DFT results

Crystal	Symmetry	Case	Theory	Average volume per atom [Å3/atom]	observed
tin monocarbide	P6_3mc	under biaxial strain of +2% in the (0001) plane	PBEsol	16	-
Ga2AlP2Sb	I-4m2	-	PET-MAD-S 1.6 (machine-learned potential)	23	-
ordered Zr0.5Ti0.5N	P-6m2	under biaxial strain of +0.75% in the (0001) plane	PBEsol	11	-
Pb2Se2VO8Cl	P2_1	pressurized to 4 GPa	PET-OMat-S (machine-learned potential)	15	Pb2Se2VO8Cl (P21) at ambient pressure: volume 15.75 Å³/atom (293 K, diffraction)
AlB3N3P	P3m1	pressurized to 0.5 GPa	PBE+D3(BJ)	8	-
RhPt	P4/mmm	+1.6% biaxial strain in the (110) plane	optB88-vdW	15	-
TiSiC2	P63mc	-2% biaxial strain in the (0001) plane	PET-MAD-S 1.6 (machine-learned potential)	11	-
Ge2SSe	Pmn21	-	r2SCAN+rVV10	22	-
Ti2CoPtSi2	P2_1/m	+1.2% [100] uniaxial strain	PBEsol	14	-
AuBiH4	Cmmm	pressurized to 4.5 GPa	PBE+D3(BJ)	11	-
ordered In0.75Al0.25N	P3m1	-	PBE+D3	14	-
Sn3Ge4Te7	C2/m	-	PET-MAD-S 1.6 (machine-learned potential)	29	-
ordered Mg0.5Zn0.5Cl2	P-4m2	-1% [110] uniaxial strain	rev-vdW-DF2	25	-
CuZn	R-3m	-	MACE-MPA-0 (machine-learned potential)	13	CuZn (Pm-3m): volume 12.77 Å³/atom (diffraction)
ordered Hg0.5Zn0.5Te	P6_3mc	-	Stillinger-Weber (force field)	31	-
PbHgSe2	P4/mmm	at 1.5 GPa	PBE	26	-